Calculated properties

YSc$_{2}$Se$_{3}$ in P$\bar{3}$m1, in the YSc$_{2}$S$_{3}$ lattice by r2SCAN meta-GGA -> density of states within about 0.2 eV of the Fermi energy 0.450 states/eV per atom
CrPSe$_{3}$ in C2/m by DFT-LDA -> density of states within about 0.2 eV of the Fermi energy 0.380 states/eV per atom, spin polarization ratio near the Fermi energy -8.57 %, max. atomic spin moment m$_{s}$ 2.555 μ_B
Sc$_{2}$HfIn in P4/mmm by DFT (PBEsol) -> density of states within about 0.2 eV of the Fermi energy 0.946 states/eV per atom, average electron speed at the Fermi level 3.151 10⁵ m/s, isotropic shear modulus μ (Hill approximation) 47.07 GPa, Young's modulus (Voigt–Reuss–Hill average) 118.2 GPa, C11 141.8 GPa, C12 29.95 GPa
La$_{4}$NiPdN$_{4}$ in Cmmm, under biaxial strain of +3.6% in the (001) plane by HSE06 hybrid DFT (remark: doubtful: the average over energy may be far from the value at the Fermi level itself, and can even change the other way) -> density of states within about 0.2 eV of the Fermi energy 0.044 states/eV per atom
Fe$_{2}$Pd$_{2}$Ni$_{5}$ in C2/m, under biaxial strain of -1.5% in the (010) plane by r2SCAN meta-GGA -> density of states within about 0.2 eV of the Fermi energy 0.652 states/eV per atom, spin polarization ratio near the Fermi energy -59.76 %, max. atomic spin moment m$_{s}$ 3.220 μ_B, strain energy per atom 3.430 meV/atom, average of the two in-plane principal stresses (tension taken as positive) -3.147 GPa
silicon ditelluride in P6$_{3}$/mmc by TPSS (remark: doubtful) -> density of states within about 0.2 eV of the Fermi energy 0.581 states/eV per atom
Zr$_{2}$Co$_{3}$Ni in R$\bar{3}$m by DFT (PBEsol) -> density of states within about 0.2 eV of the Fermi energy 1.236 states/eV per atom
Rh$_{2}$Cu$_{3}$Pt$_{3}$ in C222, in the Rh$_{2}$Ir$_{3}$Pt$_{3}$ lattice by HSE06 hybrid DFT -> density of states within about 0.2 eV of the Fermi energy 0.703 states/eV per atom
TaCoRuAl$_{5}$ in Pmm2 by r²SCAN+rVV10 -> density of states within about 0.2 eV of the Fermi energy 0.251 states/eV per atom
MnCo$_{3}$ in P6$_{3}$/mmc, biaxially strained by +2% in the (0001) plane, cell otherwise fixed by DFT (PBEsol) -> density of states within about 0.2 eV of the Fermi energy 1.668 states/eV per atom, spin polarization ratio near the Fermi energy 48.05 %, max. atomic spin moment m$_{s}$ 0.728 μ_B, strain energy per atom 15.69 meV/atom, average of the two in-plane principal stresses (tension taken as positive) 11.98 GPa; vs experiment: unstrained Co0.75Mn0.25 (alloy, Fm-3m): ordered moment = 0.6 μB (for Co, average moment)
V$_{4}$Mo$_{3}$Ru$_{2}$ in P$\bar{3}$m1 by HSE06 hybrid DFT -> density of states within about 0.2 eV of the Fermi energy 0.435 states/eV per atom
CoNi$_{3}$GeSi$_{3}$ in Pm by DFT (PBEsol) -> density of states within about 0.2 eV of the Fermi energy 0.273 states/eV per atom
W2ReS4Se2 in Cm, 2 GPa by vdW-DF2 -> density of states within about 0.2 eV of the Fermi energy 0.543 states/eV per atom
Hf$_{8}$V in I4/mmm, in the Nb$_{8}$V lattice by DFT (PBEsol) -> density of states within about 0.2 eV of the Fermi energy 1.363 states/eV per atom
Au2Ge in Fm-3m by AM05 -> density of states within about 0.2 eV of the Fermi energy 0.390 states/eV per atom, average electron speed at the Fermi level 10.42 10⁵ m/s
Rh5Al3 in Cmmm, +2% biaxial strain in the (010) plane by HSE12 -> density of states within about 0.2 eV of the Fermi energy 0.297 states/eV per atom, strain energy per atom 12.75 meV/atom, average of the two in-plane principal stresses (tension taken as positive) 7.261 GPa
ordered Ge$_{0.8}$Si$_{0.2}$C in R3m, pressure: 8 GPa by HSE06 hybrid DFT -> density of states within about 0.2 eV of the Fermi energy 0.100 states/eV per atom
W3Si2 in P4/mbm, on the lattice of Nb3Si2 by r²SCAN+D3(BJ) -> density of states within about 0.2 eV of the Fermi energy 0.608 states/eV per atom
LaHg$_{2}$Tl in Fm$\bar{3}$m by r2SCAN meta-GGA (remark: doubtful) -> density of states within about 0.2 eV of the Fermi energy 0.366 states/eV per atom
L21 GdAg$_{2}$In by HSE06 hybrid DFT -> density of states within about 0.2 eV of the Fermi energy 0.275 states/eV per atom, spin polarization ratio near the Fermi energy -15.73 %, max. atomic spin moment m$_{s}$ 7.120 μ_B
Ir$_{4}$Ru$_{5}$Ni in P4/mmm by r2SCAN meta-GGA -> density of states within about 0.2 eV of the Fermi energy 1.030 states/eV per atom
In2ZnN in Cmcm, +3% uniaxial strain along [100] by DFT (PBEsol) -> density of states within about 0.2 eV of the Fermi energy 0.225 states/eV per atom, strain energy per atom 5.684 meV/atom, uniaxial stress (+ tensile, − compressive) 3.679 GPa
Co$_{3}$Ni$_{5}$ in Pmm2 by r2SCAN meta-GGA -> density of states within about 0.2 eV of the Fermi energy 1.096 states/eV per atom, spin polarization ratio near the Fermi energy -75.23 %, max. atomic spin moment m$_{s}$ 1.978 μ_B
PdNi$_{3}$Au$_{3}$In$_{3}$ in P3m1, biaxially strained by -2.4% in the (0001) plane, cell otherwise fixed by DFT (PBEsol) -> density of states within about 0.2 eV of the Fermi energy 0.482 states/eV per atom, strain energy per atom 20.35 meV/atom, average of the two in-plane principal stresses (tension taken as positive) -8.480 GPa